[DFT (LDA)] Se (C2221), +0.5% uniaxial strain parallel to [100]: calculated electronic band gap = 0.65 eV; vs lab value: unstrained Se (hexagonal selenium, P3121): band gap 1.8 eV (quoted experimental value)
[r2SCAN+rVV10] Pb3HgS4 (lead mercury sulfide) (P4/mmm): calculated electronic band gap = 0.00 eV
[hybrid DFT (HSE06)] Y4CuAuZn2 intermetallic (Pmm2), cell parameters taken from Y4CdAuZn2: calculated electronic band gap = 0.00 eV
[DFT (r2SCAN)] MgCd2Zn3Te6 (magnesium cadmium zinc telluride) (Cm), -0.75% (010) biaxial strain: calculated electronic band gap = 1.47 eV
[SCAN0] Ca2 N1 Sb1 Zn1 (P21/m): calculated electronic band gap = 1.69 eV
[TM] Sc4RuIr intermetallic (I422), under 4 GPa: calculated electronic band gap = 0.00 eV
[DFT (PBEsol)] B2 In1 N1 Sb2 (P3m1): calculated electronic band gap = 0.00 eV
[DFT (PBEsol)] Hf2PtGe (hafnium platinum germanide) (P21/m): calculated electronic band gap = 0.00 eV
[hybrid DFT (HSE06)] ordered Mg0.4Hg0.2Zn0.4Se (R3m): calculated electronic band gap = 1.50 eV
[evGW0@r2SCAN] cubic KCdF3 (Pm-3m): calculated electronic band gap = 6.77 eV
[rSCAN] NiAg intermetallic (Pmma): calculated electronic band gap = 0.00 eV
[EV93] BaYAgSe3 (barium yttrium silver selenide) (Cmcm): calculated electronic band gap = 1.66 eV
[hybrid DFT (HSE06)] Ca2AlNbO6 (calcium aluminum niobium oxide) (Fm-3m), cell parameters taken from Sr2AlNbO6: calculated electronic band gap = 4.53 eV
[DFT (LDA)] Ba3Mg2Cu2As4 (P-3m1) (remark: doubtful: the gap is so narrow that the bands may be crossed or inverted): calculated electronic band gap = 0.13 eV
[hybrid DFT (HSE06)] NbAl3 intermetallic (Pm-3m): calculated electronic band gap = 0.00 eV; vs lab value: NbAl3 (phase not stated): band gap 0 eV (metallic, no gap)
[AM05] Ca3SnF2 (calcium tin fluoride) (Cmcm), under 2 GPa: calculated electronic band gap = 1.01 eV
[DFT (r2SCAN)] MgY2Ni9 intermetallic (R3m), +1.5% biaxial (10-10) strain at constant perpendicular cell length: calculated electronic band gap = 0.00 eV
[DFT (PBEsol)] WGaP (C2), +4.5% biaxial strain in the (001) plane (remark: doubtful: it relaxed to a cell whose proportions differ from the given one's by over 8%): calculated electronic band gap = 0.00 eV
[vdW-DF2] ordered In0.5Ga0.5Te0.75S0.25 (Cm) (remark: doubtful: the cells may differ in a second way, such as a distortion that only some of them made, so their differences needn't come from the stated change): calculated electronic band gap = 0.30 eV
[mBJ] MgZn5S6 (magnesium zinc sulfide) (C222): calculated electronic band gap = 3.91 eV
[hybrid DFT (HSE06)] Rb2O (Pnma), on the lattice of K2O: calculated electronic band gap = 4.33 eV
[HSE12] AgCu2In5 (Cm): calculated electronic band gap = 0.00 eV
[hybrid DFT (HSE06)] Ag2TiS3 (silver titanium sulfide) (Cmc21), cell parameters taken from Ag2GeS3: calculated electronic band gap = 1.53 eV
[DFT (PBEsol)] Sr2InBi5 (I4/mmm), on the lattice of Ca2InBi5: calculated electronic band gap = 0.00 eV
[DFT (r2SCAN)] chalcopyrite MgSiP2: calculated electronic band gap = 1.62 eV; vs lab value: band gap 2.2 eV
[DFT (r2SCAN)] ordered Mg1.5Zn0.5Au (Cmmm), -2% uniaxial strain parallel to [010]: calculated electronic band gap = 0.00 eV
[DFT (r2SCAN)] RhSn4 intermetallic (P3121), under 0.5 GPa: calculated electronic band gap = 0.00 eV
[SCAN0] O4 Rb3 Sb1 (Imm2), cell parameters taken from Cs3SbO4: calculated electronic band gap = 4.89 eV
[optPBE-vdW] Co6GaAl5 intermetallic (Cmmm), +1% (001) biaxial strain: calculated electronic band gap = 0.00 eV
[DFT (LDA)] MnNiV2O7 (manganese nickel vanadium oxide) (C2), [001] axis strained by -4.5%, remaining dimensions unchanged (remark: not the ground state): calculated electronic band gap = 0.00 eV
[hybrid DFT (HSE06)] Zr2PdAu3 (P4mm): calculated electronic band gap = 0.00 eV
[evGW@r2SCAN] MgCd2Zn3S6 (P3m1), -1% biaxial strain in the (11-20) plane: calculated electronic band gap = 3.08 eV